PBE0 predicts that NaClO4He4 in #38 has a magnetic moment of 0.00 μB/atom. HSE06, on r2SCAN's cells predicts that InNaRb2P2 in #72 has a HSE06 gap's slope with pressure of 154.3 meV per GPa. r2SCAN+rVV10 gives Mn3CoTlO8 in #160 a bulk modulus of 65 GPa. r²SCAN gives BaCu5Al2Ge in Cmcm a density of 6.20 g/cm³, an energy above competing phases of 170 meV/atom, a cohesive energy of 3.78 eV/atom and a states at Fermi level of 0.41 per eV per atom. r2SCAN+U predicts that CrMnO3 in #9 has a largest atomic moment of 3.35 μB and a magnetisation of 0.00 T. In experiments on FeO (Fm-3m), the formation enthalpy is -272 kJ/mol (powder, tabulated thermochemical value). r2SCAN+U predicts that FeO in I41/acd has a formation energy of -1.38 eV/atom. Experimentally, ZnTe (F-43m) has a formation enthalpy of -28.1 kcal/mol (298 K). HSEsol gives wurtzite ZnTe a formation energy of -0.58 eV/atom. rev-vdW-DF2 predicts that GeH3Cl in #36 has a formation energy of -0.21 eV/atom. GGA-PBE predicts that n = 2 Ruddlesden–Popper Ti2Sr3O7 has a shear modulus of 82.9 GPa and a Young's modulus of 207 GPa. r2SCAN+U predicts that MnSi(BO3)2 in R-3 has a calculated band gap of 5.21 eV. r²SCAN predicts that KKrTeF7 in #63 has a magnetic moment of 0.00 μB/atom. r2SCAN+U predicts that FeCoF6 in #102 has a magnetic moment of 0.12 μB/atom. r²SCAN gives RhZr3Hf2Sb3 in #193 a density of 9.70 g/cm³, a cohesive energy of 5.50 eV/atom and a states at Fermi level of 0.87 per eV per atom. r2SCAN+rVV10 predicts that Cr2BaP2 in #139 has a largest atomic moment of 2.75 μB, a magnetisation of 0.00 T, a size of the spin polarisation at Fermi level of 0.0 % and a lead of parallel spins over the best other order of -126 meV per magnetic atom. r2SCAN+U predicts that double perovskite MoNiBa2O6 has a density of 6.64 g/cm³. r²SCAN gives Li2MgSiO4 in P2/c a density of 3.32 g/cm³, an energy above competing phases of 110 meV/atom and a cohesive energy of 5.32 eV/atom. GGA-PBE gives CoPrSi3 in #107 a bulk modulus of 118 GPa. G0W0 with the Bethe-Salpeter equation (from r2SCAN) predicts that SrBaH3Cl in #156 (remark: estimated for the indirect exciton, with the direct one at 3.89 eV) has a calculated optical gap by G0W0 and the Bethe-Salpeter equation of 3.71 eV. GGA-PBE gives CuCa2Si3 in #69 a volume of 20.4 Å³/atom. HSE06 gives Rb3NbO8 in #121 a calculated least direct gap of 4.81 eV. GGA-PBE predicts that NbBiBa2O6 in #146 has a density of 6.90 g/cm³ and a cohesive energy of 5.67 eV/atom. a study of an altermagnet's splitting in HSE06 (with r2SCAN's k-mesh correction) predicts that KRuO2F in I41/a (remark: from a coarse k-mesh) has a mean altermagnetic splitting in HSE06 of 0.093 eV. r2SCAN+rVV10 predicts that CrVO5P in #15 has a density of 4.10 g/cm³, an energy above competing phases of 19 meV/atom and a cohesive energy of 5.80 eV/atom. r2SCAN+U gives VMgCsF6 in #74 a density of 3.85 g/cm³ and an energy above competing phases of -24 meV/atom. r2SCAN+U predicts that KNaU2O6 in Pmc21 has a largest atomic moment of 0.92 μB, a magnetisation of 0.00 T and a lead of parallel spins over the best other order of -13 meV per magnetic atom. r²SCAN predicts that Be4CoNb in #65 has a magnetic moment of 0.00 μB/atom. r²SCAN predicts that Sc2Fe3Ir in R-3m has a formation energy of -0.48 eV/atom. r²SCAN predicts that CoCsS2 in #71 has a lead of parallel spins over the best other order of -49 meV per magnetic atom. GGA-PBE gives BiGdBa2O6 in #148 a magnetic moment of 0.00 μB/atom. r²SCAN gives AlBe2Mn3 in #164 a formation energy of -0.13 eV/atom. a learned potential, on a structure that the potential relaxed and DFT didn't gives Rh6Si2B in #189 a volume by a learned potential, on a structure that it relaxed and DFT didn't of 12.26 Å³ per atom, a formation energy by a learned potential, on a structure that it relaxed and DFT didn't of -0.497 eV per atom and an energy above rivals by a learned potential, on a structure that it relaxed and DFT didn't of 88 meV per atom. r²SCAN gives Pd3CdO4 in #223 a formation energy of -0.76 eV/atom.